First-principles data

When cubic gallium antimonide (+1% uniaxial deformation along [110]) is calculated with PBE, the volume is 30 Å³/atom.
When LiGeSi [R3m] is calculated with PBEsol, the volume is 19 Å³/atom.
When Ba2PbTiO6 [Pmm2] (-2.4% uniaxial deformation along [100]) is calculated with PBEsol, the volume is 14 Å³/atom.
We ran PBEsol on zinc-blende gallium(III) phosphide and found that its volume is 20 Å³/atom. When it is measured, the volume is 20.24 Å³/atom (diffraction).
When Cd2SSe [Cm] (-0.5% (100) biaxial strain) is calculated with MACE-MPA-0+D3(BJ) (machine-learned potential), the volume is 27 Å³/atom.
When Sr3Hf2NbO9 [P-3m1] is calculated with revPBE, the volume is 14 Å³/atom.
When BiSb3Se3Te3 [R3m] is calculated with MACE-MPA-0+D3(BJ) (machine-learned potential), the volume is 29 Å³/atom.
When Pb2ZrTiO6 (PZT 50/50) [Pmm2] (-0.5% (001) biaxial strain) is calculated with r2SCAN, the volume is 14 Å³/atom.
We ran rev-vdW-DF2 on Ge4SSeTe2 [Pm] and found that its volume is 25 Å³/atom.
When β-iron tetraphosphide [C2/c] (-4.5% (001) biaxial strain) is calculated with PET-OMat-S (machine-learned potential), the volume is 13 Å³/atom. Experiment gives unstrained FeP4 (C2/c) a volume of 14.55 Å³/atom (diffraction).
When FeS [F-43m] is calculated with PBE, the volume is 15 Å³/atom. As measured, FeS (P-62c) has a volume of 15.10 Å³/atom (diffraction).
When 1T-platinum ditelluride is calculated with LDA, the volume is 23 Å³/atom. Experiment gives it a volume of 24.43 Å³/atom (diffraction).
When InBiC3N6 [R3c] is calculated with PBEsol, the volume is 16 Å³/atom.
We ran rev-vdW-DF2 on Mo2SeTe3 [P3m1] (+0.5% uniaxial deformation along [11-20]) and found that its volume is 24 Å³/atom.
When CdHgSnS4 [I-4] is calculated with PBEsol, the volume is 25 Å³/atom.
When rutile (titania) (-2% uniaxial deformation along [001]) is calculated with PBE, the volume is 11 Å³/atom. Experiment gives unstrained TiO2 (P42/mnm) a volume of 10.38 Å³/atom (diffraction).
When SnGeSi2O8 [P3] is calculated with MACE-MPA-0 (machine-learned potential), the volume is 19 Å³/atom.
We ran PET-OMat-S (machine-learned potential) on ScTaPd2Ge2 [R3m] and found that its volume is 19 Å³/atom.
We ran PBEsol on beta-brass (CuZn) [Pm-3m] and found that its volume is 12 Å³/atom. Experimentally, it has a volume of 12.77 Å³/atom (diffraction).
When NiAs-type molybdenum mononitride [P63/mmc] is calculated with optB88-vdW, the volume is 10 Å³/atom. As measured, MoN (P63mc) has a volume of 10.01 Å³/atom (diffraction).
We ran PBE+U on Li4In3CoO8 [C2/m] and found that its volume is 11 Å³/atom.
We ran PW91 on Pb2HfTiO6 [Amm2] and found that its volume is 14 Å³/atom.
We ran PBE on R8 tin and found that its volume is 32 Å³/atom. Experiment gives Sn (I41/amd) a volume of 27.05 Å³/atom (diffraction).
We ran AM05 on Cs3BrI2 [C2/m] (at p = 6 GPa) and found that its volume is 35 Å³/atom.